DFT results

At the LDA level, Ga4PAs3 (space group Pmm2) shows a volume of 21.5 Å³ per atom.
At the HSE06@PBE level, tetragonal SrC2 (space group I4/mmm) (+1.5% uniaxial strain along [110]) shows a calculated band gap of 2.96 eV.
At the HSE06 level, CaCdZnS3 (space group P3m1) (+1% biaxial strain in the (0001) plane) shows a calculated smallest direct gap of 2.405 eV.
At the PET-OMat-S (machine-learned potential) level, Zr3Al3C5 (space group P63/mmc) ((10-10) in-plane biaxial strain of -4.5%) shows an energy relative to the unstrained cell of 70.00 meV/atom and a mean in-plane stress, positive in tension of -21.78 GPa.
At the PBE level, Y3Sc4InN8 (space group Pm) shows a volume of 13.0 Å³ per atom.
According to r2SCAN, InB2N3 (space group Cmc21) (-1.5% biaxial strain in the (100) plane) has an energy relative to the unstrained cell of 8.809 meV/atom and a mean in-plane stress, positive in tension of -11.65 GPa.
According to HSE06@PBE, ferroelectric LN (space group R3c) ((10-10) in-plane biaxial strain of -0.5%) has a calculated band gap of 5.45 eV. In experiments on unstrained LiNbO3 (R3c), the band gap is 4.0 eV (approximate value).
According to r2SCAN, In4SbAlN6 (space group P3m1) has a density of states within about 0.4 eV of the Fermi level of 0.132 states/eV per atom.
At the MACE-MPA-0 (machine-learned potential) level, YGaAl4N6 (space group Cm) ((100) in-plane biaxial strain of +1.5%) shows a volume of 12.2 Å³ per atom.
According to MACE-MPA-0 (machine-learned potential), Cu4Mg4AsP3 (space group P-43m) (remark: without LO-TO splitting) has a highest zone-center phonon frequency of 340 cm⁻¹.
According to PBEsol, NiCu (space group I41/amd) (remark: doubtful) has a density of states within about 0.2 eV of the Fermi level of 1.168 states/eV per atom.
According to PW91, Ir3Co (space group Cmmm) (+2.25% biaxial strain in the (001) plane, other dimensions held) has a density of states within about 0.4 eV of the Fermi level of 1.235 states/eV per atom and a largest spin moment on one atom of 1.551 μB.
According to PBEsol, ordered In0.75Ga0.25N (space group Pm) ((010) in-plane biaxial strain of +2%) has a volume of 14.7 Å³ per atom.
At the PBE level, ordered Hf0.5Ti0.5O2 (space group I41md) (P = 15 GPa) shows a volume of 11.0 Å³ per atom.
According to PBE0, zinc-blende cadmium(II) sulfide (P = 2 GPa) has a calculated smallest direct gap of 2.686 eV. In experiments on CdS (β, zincblende, F-43m) at ambient pressure, the band gap is 2.5 eV.
According to PBEsol, ZrTiSn2S8 (space group P2/m) has a calculated band gap of 0.00 eV.
At the PET-OMat-S (machine-learned potential) level, Ni3Cu3Sn2 (space group R-3m) shows a volume of 13.6 Å³ per atom.
At the PBE level, NbGe (space group Fm-3m) shows a formation energy of -0.10 eV per atom.
At the PBEsol level, LaBiGa2S6 (space group P4/mmm) shows a density of 5.479 g/cm³, a mean distance to the nearest neighbour of 2.536 Å, a lattice constant a of 4.689 Å, a lattice constant c of 9.371 Å and a mean distance from the Bi site to its 12 nearest neighbours of 3.306 Å.
According to PBEsol, TiNbSi2 (space group Cmmm) ((001) plane strained biaxially by +2.4%, remaining dimensions unchanged) has a density of states within about 0.2 eV of the Fermi level of 0.540 states/eV per atom, an energy relative to the unstrained cell of 15.50 meV/atom and a mean in-plane stress, positive in tension of 7.049 GPa.
According to PET-OMAD-S (machine-learned potential), copper indium selenide (space group I41/amd) has a formation energy of -0.24 eV per atom. When CuInSe2 (I-42d) is measured, the formation enthalpy is -200 kJ/mol, or -0.52 eV/atom.
At the PBEsol level, BaS (space group P63/mmc) (+0.8% uniaxial strain along [1-100]) shows a volume of 31.9 Å³ per atom. In the lab, unstrained BaS (Fm-3m) shows a volume of 32.58 Å³/atom (diffraction).
According to PBEsol, C54 titanium disilicide (space group Fddd) has a density of states at the Fermi level of 0.385 states/eV per atom.
According to PBE, Sc2In3GaN6 (space group P4mm) (uniaxial strain ∥ [001]: -2.4%) has a volume of 12.0 Å³ per atom.